{"formula": "BiGeScTe4", "sg": "Cmme", "xc": "r2SCAN", "D_calc [g/cm^3]": 6.256, "⟨d_NN⟩ [Å]": 2.962, "unit-cell parameter a [Å]": 8.546, "b [Å]": 12.15, "unit-cell parameter c [Å]": 8.558}
{"formula": "K2NaFeF6", "sg": "Fm-3m", "xc": "MACE-MPA-0 (machine-learned potential)", "lowest q = 0 optical phonon frequency ν_opt (minus sign if imaginary) [cm⁻¹]": -36.40}
{"formula": "AlAs2Ga", "sg": "Pmn21", "xc": "PBE+D3(BJ)", "volume per atom [Å³ per atom]": 23}
{"formula": "simple cubic Sn", "xc": "r2SCAN", "Fermi velocity averaged over the Fermi surface [10⁵ m/s]": 13.51}
{"formula": "Ba2HfO6Zr", "sg": "P4/mmm", "case": "at the lattice parameters of Pb2HfZrO6", "xc": "LAK", "remark": "doubtful", "hole effective mass m_h* harmonically averaged over directions [m_e]": 1.257}
{"formula": "CuSe", "sg": "P63mc", "experiment": "CuSe (klockmannite, P63/mmc): density 6.122 g/cm³ (298 K, X-ray density)", "xc": "PBE", "D_calc [g/cm^3]": 5.660, "⟨d_NN⟩ [Å]": 2.383, "unit-cell parameter a [Å]": 3.812, "unit-cell parameter c [Å]": 6.646, "shortest interatomic distance involving Cu [Å]": 2.383}
{"formula": "hcp Mg", "sg": "P63/mmc", "case": "P = 1 GPa", "experiment": "Mg (P63/mmc) at ambient pressure: volume 23.79 Å³/atom (diffraction)", "xc": "PET-MAD-S 1.6 (machine-learned potential)", "volume per atom [Å³ per atom]": 22}
{"formula": "AuCdPd6", "sg": "P4/mmm", "xc": "PBE", "average DOS within approximately ±0.2 eV of the Fermi level [states/eV per atom]": 1.025}
{"formula": "rock-salt ScN", "sg": "Fm-3m", "experiment": "bulk modulus 221 GPa (powder, synchrotron XRD in a diamond anvil cell to 53.9 GPa)", "xc": "WC", "incompressibility [GPa]": 212}
{"formula": "Li2NbO6Os", "sg": "R3", "case": "biaxially strained by -1.6% in the (0001) plane", "xc": "PBEsol", "average DOS within approximately ±0.2 eV of the Fermi level [states/eV per atom]": 0.543, "spin polarisation near the Fermi level [%]": 26.49, "maximum local spin moment [μ_B]": 0.629}
{"formula": "P2Pd", "sg": "C2/c", "case": "biaxially strained by +1% in the (001) plane", "xc": "PBEsol", "lowest q = 0 optical phonon frequency ν_opt (minus sign if imaginary) [cm⁻¹]": 121.1}
{"formula": "Al2GaInSe3Te", "case": "two-dimensional crystal, in-plane strain: +2%, biaxial", "xc": "PBE0@PBE", "theoretical minimum vertical band gap [eV]": 3.340}